GGA-PBEsol predicts that RuYSr2O6 [No. 148] has a largest on-site spin moment of 1.765 Bohr magnetons. As measured, RuYSr2O6 (ordered perovskite) has an ordered moment of 1.85 μB (for Ru, bulk, Type I antiferromagnetic).

GGA-PBE predicts that Sn2GeSeTe2 [No. 164] (+0.8% biaxial strain in the (0001) plane) has a ⟨σ∥⟩ (tension positive) of 0.401 GPa.

r²SCAN predicts that zinc-blende GaAs has an average volume per atom of 22.7 Å^3/atom. Measurements on it find a volume of 22.59 Å³/atom (diffraction).

PET-OMAD-S (machine-learned potential) gives In3YN4 [No. 221] an average volume per atom of 13.1 Å^3/atom.

WC gives Pb3GeS2Te2 [No. 123] (remark: doubtful: the gap is so narrow that the bands may be crossed or inverted) a calculated minimum vertical band gap of 0.084 eV.

GGA-PBEsol predicts that GaB2N2P [No. 156] (remark: without LO-TO splitting) has a maximum zone-center phonon frequency (no LO-TO splitting) of 993 cm⁻¹.

GGA-PBEsol gives anatase-type ZrO2 [No. 141] a static dielectric constant ε0 of 15.5. Measurements on ZrO2 (phase not stated) find a static permittivity of 25 (gate dielectric).

GFN1-xTB (tight binding) gives wurtzite SiGe [No. 186] a Voigt–Reuss–Hill shear modulus of 37.59 GPa, a VRH Young's modulus of 96.75 GPa, an energy difference ΔE with respect to the Cm phase of 31.01 meV atom⁻¹, a polycrystalline Poisson's ratio ν (Hill average) of 0.287 and a theoretical Vickers hardness (Hv, empirical model) of 5.676 GPa.

GGA-PBEsol predicts that BC2N [P2221] (-2.4% biaxial strain in the (010) plane, other dimensions held) has a static dielectric constant ε0 of 6.5.

WC predicts that Al2PtIr [No. 123] (+3% biaxial strain in the (001) plane) has an electronic DOS in a window of about ±0.2 eV centered on the Fermi energy of 0.300 states/eV per atom.

GFN1-xTB (tight binding) gives Mo3TiS8 [No. 44] (remark: doubtful: it relaxed to a cell whose proportions differ from the given one's by over 8%) an average volume per atom of 17.8 Å^3/atom.

GGA-PBE gives AuCuCl2 [P3m1] an a of 3.762 angstrom, a c of 7.341 angstrom, a theoretical density of 6.117 g/cm3 and a mean nearest-neighbour distance of 2.318 angstrom.